Calculated properties

karelianite (V₂O₃); DFT (r2SCAN); mean atomic volume: 10.0 Å^3/atom [experiment: volume 9.86 Å³/atom (diffraction)]
Mg3BeC2 (Pn-3m); SG4; mean atomic volume: 11.7 Å^3/atom